{"compound": "In₂Ga₃P₃Sb₂", "space_group": "Cm", "system": "neutral P on the Sb site (next to 3 Ga and 1 In), 30-atom host supercell", "method": "r²SCAN", "mean outward relaxation of the nearest neighbours around the defect [angstrom]": -0.202, "maximum displacement of a host atom from its unrelaxed position [angstrom]": 0.273}
{"compound": "Gd₂Ti₂O₇ pyrochlore", "system": "N substituting for O (next to 4 Gd), 1 out of 28", "method": "r²SCAN", "remark": "doubtful", "net spin magnetization integrated over the cell [Bohr magnetons]": 55, "maximum spin magnetic moment on a single atom [Bohr magnetons]": 6.894}
{"compound": "LaRhNiGa2", "space_group": "P4/nmm", "system": "neutral Ga vacancy (5-fold site), 30-atom cell", "method": "HSE06", "DOS near EF (about ±0.4 eV) [states/eV per atom]": 0.421}
{"compound": "UOs2Si2", "space_group": "C2/m", "method": "LDA", "DOS near EF (about ±0.4 eV) [states/eV per atom]": 1.386, "maximum spin magnetic moment on a single atom [Bohr magnetons]": 1.168}
{"compound": "Ir2PdGa3", "space_group": "P4/mmm", "method": "PBEsol", "lowest optical-branch frequency at the BZ center (negative for an imaginary mode) [cm^-1]": 53.61}
{"compound": "La8P4Se3", "space_group": "C2/m", "method": "rev-vdW-DF2", "calculated bandgap energy [eV]": 0.00}
{"compound": "WRh₂Al", "space_group": "P4/mmm", "method": "PBEsol", "DOS near EF (about ±0.4 eV) [states/eV per atom]": 0.384, "Hill-averaged shear modulus GH [GPa]": 152.6, "Young's modulus (Voigt–Reuss–Hill average) [GPa]": 383.7, "c11 [GPa]": 516.9, "c12 [GPa]": 111.8, "c13 [GPa]": 182.7}
{"compound": "TaIrSi", "space_group": "Pnma", "system": "Mo substituting for Ta, 1 out of 8", "method": "r2SCAN+rVV10", "DOS near EF (about ±0.4 eV) [states/eV per atom]": 0.324}
{"compound": "Nb₂GaC MAX phase", "method": "BEEF-vdW", "DOS near EF (about ±0.4 eV) [states/eV per atom]": 0.419}
{"compound": "PtPd₆Au₂", "space_group": "C2/m", "system": "(100) surface, 8.3-Å-thick slab", "method": "SCAN+rVV10", "work function φ [eV]": 5.18}
{"compound": "Hf₂Zn", "space_group": "I4/mmm", "system": "(100) surface, 11.2-Å-thick slab", "method": "LDA", "DOS near EF (about ±0.2 eV) [states/eV per atom]": 1.118}
{"compound": "Sb₄Te₃", "space_group": "R-3m", "method": "optB86b-vdW", "calculated E_gap (HOMO-LUMO) [eV]": 0.000}
{"compound": "Ir3CoSi2", "space_group": "Pmc21", "system": "(110) surface, 3.5 Å film", "method": "HSEsol", "calculated bandgap energy [eV]": 0.00}
{"compound": "SrLa₂S₂F₄", "space_group": "I4/mmm", "system": "Hf substituting for La, 1 out of 10", "method": "MACE-MPA-0 (machine-learned potential)", "energy of substitution [eV]": 3.44}
{"compound": "Cu₂CoTi₃S₈", "space_group": "R-3m", "system": "Br substituting for S (next to 1 Cu and 3 Ti), 1 out of 16", "method": "r2SCAN+rVV10", "DOS near EF (about ±0.4 eV) [states/eV per atom]": 0.331, "spin polarization ratio near the Fermi energy [%]": -16.13, "net spin magnetization integrated over the cell [Bohr magnetons]": 1.49, "maximum spin magnetic moment on a single atom [Bohr magnetons]": 1.951}
{"compound": "Li2O", "space_group": "Pnma", "system": "P substituting for O, 25% P", "method": "HISS", "calculated E_gap (HOMO-LUMO) [eV]": 0.000}
{"compound": "WAlO₄", "space_group": "Cmmm", "system": "In substituting for W, 1 out of 4", "method": "AM05", "remark": "doubtful: it includes the strain energy of another functional's geometry", "energy of substitution [eV]": 2.45}
{"compound": "ScNi₃Ga₂", "space_group": "P6₃/mmc", "method": "r2SCAN+rVV10", "mean atomic volume [Å^3/atom]": 13.3}
{"compound": "Rb₂AgLiTe₂", "space_group": "P-4m2", "method": "PBEsol", "length of lattice vector a [angstrom]": 4.848, "unit-cell edge length c [angstrom]": 8.010, "crystallographic density Dx [g cm⁻³]": 4.772, "mean NN distance [angstrom]": 3.120, "mean interatomic distance between silver and its 4 nearest neighbouring atoms [angstrom]": 2.876}
{"compound": "NbPtSi", "space_group": "Pnma", "system": "(001) surface, 3.7 Å film", "method": "r2SCAN+rVV10", "calculated bandgap energy [eV]": 0.00}
{"compound": "Bi₂Fe₄O₉", "space_group": "Pbam", "method": "HSE06", "remark": "not the ground state", "calculated maximum bandgap in the neighbourhood of the Fermi energy [eV]": 2.808, "calculated E_gap (HOMO-LUMO) [eV]": 2.808, "maximum spin magnetic moment on a single atom [Bohr magnetons]": 4.256, "experiment": "band gap 2.1 eV (approximate value), ordered moment 3.52 μB (single crystal, for Fe, 15 K, single-crystal neutron diffraction)"}
{"compound": "SrRuP₂O₈", "space_group": "C2/m", "method": "CAM-B3LYP", "calculated E_gap (HOMO-LUMO) [eV]": 5.357, "maximum spin magnetic moment on a single atom [Bohr magnetons]": 1.336}
{"compound": "Pb₂SnS₃", "space_group": "Pmmn", "system": "(110) surface, 11.7-Å-thick slab", "method": "LDA", "E_vac − E_VBM [eV]": 4.66}
{"compound": "YNi₂SiP", "space_group": "I4mm", "system": "(100) surface, 5.8-Å-thick slab", "method": "MACE-MPA-0 (machine-learned potential)", "surface energy γ [J/m^2]": 1.61}